DFT-r2SCAN gives Sc2TaCo3 (Cmmm) a shear modulus of 81 GPa and a tensile modulus of 204 GPa. DFT-r2SCAN gives rhombohedral Ag2SnS2Cl2 (No. 166) an enthalpy of formation of -0.47 eV per atom. DFT-r2SCAN gives a (3-1-21)-oriented surface of rhombohedral Pd4ZnAl3 (No. 146) a surface energy of 1.53 J/m². In experiments on Tl2O3 (cubic, Ia-3), the formation enthalpy is -390.4 kJ/mol (298 K). DFT-r2SCAN gives bixbyite-type Tl2O3 (without spin polarization) an enthalpy of formation of -0.78 eV per atom. DFT-r2SCAN gives SrYMgFeO6 (Pc) an enthalpy of formation of -2.70 eV per atom. DFT-HSE06 gives orthorhombic Cs2BiVO4(O2) (No. 19) a calculated E_g of 4.20 eV. r²SCANh predicts that monoclinic La(N3)F2 (No. 11) has a calculated smallest direct gap of 5.47 eV, a calculated energy gap including spin-orbit interaction of 5.33 eV, a calculated density of 3.76 g/cm3 and an energy above the lowest-energy combination of other phases of 201 meV/atom. r²SCAN with independent particles and HSE06's gap, at 589 nm gives trigonal Zn3ZrTi2N6 (No. 157) (gap: HSE06, wavelength: 589, thickness: 500) a sub-direct-gap refractive index n(589 nm) of 3.13 and a birefringence at 589 nm (if below the direct band gap) of 0.336. In the lab, GaAlO3 (alloy, R-3c) shows a band gap of 6.45 eV (film, XPS energy-loss onset). DFT-HSE06 gives hexagonal GaAlO3 (No. 194) a calculated smallest direct gap of 5.10 eV, a calculated energy gap including spin-orbit interaction of 5.09 eV, a calculated density of 5.07 g/cm3 and an energy above the lowest-energy combination of other phases of 52 meV/atom. DFT-r2SCAN predicts that Cu2BeSnSe4 (I-4) has a calculated E_g of 0.47 eV. r²SCAN+rVV10 gives a (0001)-oriented surface of 1T-GeS2 a surface energy of 0.15 J/m². AMSET without the carriers' screening of phonons (r²SCAN's bands fitted to HSE06's, with spin-orbit coupling) gives hexagonal LaP (No. 194) a ratio of POP to total scattering rate for electrons in the pristine crystal at T = 900 K of 95 %, an n-type power factor anisotropy at 900 K (AMSET, best-axis peak over worst-axis value at the same doping) of 6.6, an AMSET-calculated best-axis power factor (PF) at 900 K, maximized over electron concentration of 25.7 μW/(cm K²), an electrical conductivity at an electron concentration of 10¹⁹ cm⁻³ and 900 K (AMSET) of 205 S/cm and a μ_n from AMSET at 900 K and 10¹⁹ electrons/cm³ of 36 cm² V⁻¹ s⁻¹. r²SCAN+U predicts that In3MoF6 (Fm-3m) has an enthalpy of formation of -2.11 eV per atom. DD-r²SCANH with spin-orbit coupling predicts that monoclinic CsZn2AlTe4 (No. 13) has a calculated E_g of 3.42 eV. r²SCAN with the gap of HSE06, with independent particles gives Pd8O4BrCl7 (P1) a film extinction coefficient at 193 nm of 1.14 and an optical constant n of the film at a wavelength of 193 nm of 2.15. In experiments on Be3Al2Si6O18 (P6/mcc), the linear thermal expansion coefficient is 2 10⁻⁶/K (beryl, ceramic, average). DFT-r2SCAN predicts that Be3Al2Si6O18 beryl has a fraction of the positive contribution to thermal expansion canceled by modes with negative Grüneisen parameters at 300 K (r2SCAN) of 84 % and a mean linear thermal expansion coefficient at 300 K within the full quasi-harmonic approximation (r2SCAN) of 0.3 ppm/°C. DFT-r2SCAN gives Mn2HTe (P21) a calculated density of 5.23 g/cm3, an energy above the lowest-energy combination of other phases of 99 meV/atom, a cohesive energy E_c of 3.00 eV per atom and a D(E_F) of 0.21 per eV per atom. a photodiode's simulation (drift-diffusion, with HSE06's gap and carriers and r²SCAN's spectrum) gives orthorhombic BaCd2As2 (No. 62) (wavelength: 940, thickness: 600, diameter: 5, bias: 1.2, gap: HSE06, bands: hse06) a photodetector bandwidth of 44.44 GHz, a QE at 940 nm of 97 %, a η × f_3dB of 43.05 GHz and a photocurrent density at saturation of 20411.4 A/cm². DFT-r2SCAN predicts that rhombohedral Sc3AlO6 (No. 148) (temperature: 300) has a κ_L along c at 300 K (r2SCAN-BTE) of 15.66 W/(m K). Boltzmann equation in the hybrid HSE06 gives monoclinic Cu3AgP8 (No. 7) an off-diagonal fraction κ_OD/κ_L at 300 K from phonon Boltzmann transport at the HSE06 level of 37.00 %, a HSE06 Boltzmann-transport lattice thermal conductivity anisotropy (highest/lowest direction) at 300 K of 3.07, a κ_L along the lowest-κ direction at 300 K (HSE06, BTE) of 0.31 W/(m K), a mean relative phonon linewidth at 300 K (HSE06) of 5.1 % and a Tr(κ_ph)/3 at 300 K at the HSE06 level of 0.60 W/(m K). r²SCAN+rVV10 gives cubic In4Ge4O13F (No. 216) a minimum plasma energy over polarizations of 2.46 eV, a middle principal plasma frequency normalised by the highest of 1, a flat-surface solar absorptance of 80 %, a daylight transmittance at a film thickness of 10 nm of 97 %, a LSPR quality factor −ε′/ε″ (λ = 633 nm) of 0.00 and a 633 nm reflectivity of 5 %. DFT-r2SCAN predicts that rhombohedral NbSe (No. 166) has a cell volume per atom of 19.8 Å^3/atom. r²SCANh gives orthorhombic Ga4Al2P4S3 (No. 36) a calculated energy gap including spin-orbit interaction of 3.05 eV and an energy above the lowest-energy combination of other phases of 35 meV/atom. r²SCAN+U gives CuMg5O6 (C2) a cell volume per atom of 9.4 Å^3/atom.